Ge1 Ni2 Ru2 Si3 Sr2 (space group C2, no. 5) was studied in r2SCAN (remark: without LO-TO splitting), where its top optical phonon equals 416 cm-1.
N3 W1 Y1 (space group R3c, no. 161) was studied in DSH+SOC, where its calculated band gap equals 2.32 eV.
Within HSE06, Ag1 Ba1 La1 S3 (space group Cmcm, no. 63) (uniaxial strain ∥ [001]: +3%, transverse dimensions constant) is found to have a lowest optical phonon at the zone centre (negative if imaginary) of 44.56 cm⁻¹.
Within r2SCAN, As5 Ga4 In2 Sb1 (space group P3m1, no. 156) (remark: without LO-TO splitting) is found to have a top optical phonon of 262 cm-1.
Within TPSS, Mg4HgSTe4 (space group R3m) (on the lattice of Cd4HgSTe4) is found to have a calculated band gap of 0.78 eV.
Within optPBE-vdW, Hf1 Se4 Sn2 Te4 Zr1 (space group C2/m, no. 12) (remark: doubtful: it includes the strain energy of another functional's geometry) is found to have an energy of mixing from HfSnSe2Te2 and ZrSnSe2Te2 in the P-3m1 structure of 0.219 meV/atom.
La1 O1 Sn1 (space group P4/nmm, no. 129) was studied in HSE06, where its density of states within about 0.2 eV of the Fermi level equals 0.184 states/eV per atom.
Within PET-OMAD-S (machine-learned potential), Al5 As1 Ga1 N5 (space group Cm, no. 8) is found to have a shear modulus (Hill average) of 87.43 GPa, a Young's modulus (Hill average) of 220.9 GPa, a Poisson's ratio (Hill average) of 0.263, a Vickers hardness (empirical estimate) of 13.20 GPa, a longitudinal speed of sound in a polycrystal of 8.246 km/s and a transverse speed of sound in a polycrystal of 4.675 km/s.
Within HSE06, Al4 Rh1 (space group R-3m, no. 166) is found to have a calculated band gap of 0.00 eV.
Within HSE06, χ-WCo3 ((10-10) biaxial strain, ε = +1.5%) (remark: doubtful) is found to have an energy relative to the unstrained cell of 3.865 meV/atom and a mean in-plane stress, positive in tension of -0.484 GPa.
Within optB88-vdW, palladium monogermanide (PdGe) (space group R-3m, no. 166) is found to have a density of states within about 0.2 eV of the Fermi level of 0.418 states/eV per atom and a mean Fermi velocity of 8.766 10⁵ m/s.
Cd1 O4 Sn3 (space group Pmm2, no. 25) was studied in rVV10, where its lowest optical phonon at the zone centre (negative if imaginary) equals 65.97 cm⁻¹.
Within r2SCAN, Br1 Cl1 H2 K4 (space group P2/m, no. 10) ((001) biaxial strain, ε = +3%) is found to have a calculated smallest direct gap of 4.161 eV.
B4 Fe6 Mn1 Pd1 (space group Amm2, no. 38) was studied in PBEsol, where its density of states within about 0.4 eV of the Fermi level equals 0.804 states/eV per atom, its spin polarisation near the Fermi level equals -9.78 %, its shear modulus (Hill average) equals 133.6 GPa, its Young's modulus (Hill average) equals 335.6 GPa, its highest zone-centre vibration of the computed cell equals 577.8 cm⁻¹ and its largest spin moment on one atom equals 2.020 μB.
Within r2SCAN, Nb2CuC (space group P63/mmc) is found to have a lattice constant a of 3.130 Å, a lattice constant c of 13.16 Å, a density of 7.770 g/cm³ and a mean distance to the nearest neighbour of 2.321 Å. Measurements on it find a = 3.153, c = 13.587 Å (powder, X-ray diffraction).
Within LDA, Ba1 P2 Rh2 (space group I4/mmm, no. 139) is found to have a density of states within about 0.2 eV of the Fermi level of 0.622 states/eV per atom.
barium nickelate (BaNiO3) (space group P6_3mc, no. 186) (uniaxially strained by +1.6% along [1-100]) was studied in HISS+SOC, where its calculated smallest direct gap equals 3.701 eV.
Bi1 F6 Tl1 (space group R-3, no. 148) was studied in PBEsol, where its lowest optical phonon at the zone centre (negative if imaginary) equals 66.26 cm⁻¹, its mean electronic relative permittivity equals 3.109 and its long-wavelength refractive index (mean over directions) equals 1.763.
Within GAM, Al1 Y3 Zn2 (space group P4/mmm, no. 123) (remark: without LO-TO splitting) is found to have a top optical phonon of 274 cm-1.
Ge2 La1 O10 Sc2 Y1 (space group C2, no. 5) was studied in WC, where its mean electron mass equals 0.46 m_e.
Cs1 I6 In2 Rb1 (space group Cm, no. 8) was studied in PET-OMAD-S+D3(BJ) (machine-learned potential), where its energy of formation equals -1.18 eV/atom.
Within HSE06, In2 Nb1 Zn1 (space group P4/mmm, no. 123) is found to have a density of states within about 0.2 eV of the Fermi level of 0.457 states/eV per atom, a mean Fermi velocity of 5.546 10⁵ m/s, a shear modulus (Hill average) of 50.18 GPa, a Young's modulus (Hill average) of 130.3 GPa, an elastic constant C11 of 158.3 GPa and an elastic constant C12 of 75.75 GPa.
Within PBEsol, CsKPdCl4 (space group Pmmm) (+3% biaxial strain in the (001) plane, other dimensions held) is found to have an energy relative to the unstrained cell of 4.944 meV/atom and a mean in-plane stress, positive in tension of 0.752 GPa.
Ga3 N1 P2 (space group I-4m2, no. 119) (uniaxially strained by -3% along [001]) was studied in PBEsol on HSE06 bands with spin–orbit coupling, where its electron mobility at 300 K (mean over directions) equals 1708 cm²/(V s), its electron mobility at 300 K (along the stress) equals 2089 cm²/(V s), its electron mobility at 300 K (across the stress, on average) equals 1517 cm²/(V s), its hole mobility at 300 K (mean over directions) equals 193.4 cm²/(V s), its hole mobility at 300 K (along the stress) equals 144.1 cm²/(V s) and its hole mobility at 300 K (across the stress, on average) equals 218.0 cm²/(V s).